Benchmark for SrMg2Sb2 (P-3m1)

Lattice constant c. Measurements give 7.822 Å (polycrystal, powder X-ray diffraction) and 7.83 Å (Al2CaSi2 type, X-ray diffraction). Calculations give 7.869 Å with r2SCAN, 7.759 Å with PBEsol and 7.882 Å with PBE.